First-principles data

RbIn(SeO₄)₂ (R3̄)
functional: DFT-r2SCAN
average volume per atom: 16 A^3/atom

C6H6CrN4S2 (P212121)
functional: r2SCAN+rVV10
average volume per atom: 13 A^3/atom
lab value: volume = 13.91 Å³/atom (295 K, diffraction)

CsZnVCl₆ (C2)
functional: r2SCAN+U+rVV10
average volume per atom: 29 A^3/atom

Ti₄InC₂Bi (P6̄m2)
functional: DFT-r2SCAN
average volume per atom: 15 A^3/atom

La2Pd9Ag (P4/mmm)
functional: DFT-r2SCAN
average volume per atom: 18 A^3/atom

C₁₀H₁₂N₈O₄ (C2/c)
functional: r2SCAN+rVV10
average volume per atom: 9 A^3/atom

Mn₂IrGe (P4/mmm)
functional: DFT-r2SCAN
average volume per atom: 14 A^3/atom

La6IrTe2 (P-62m)
functional: r2SCAN+rVV10
average volume per atom: 30 A^3/atom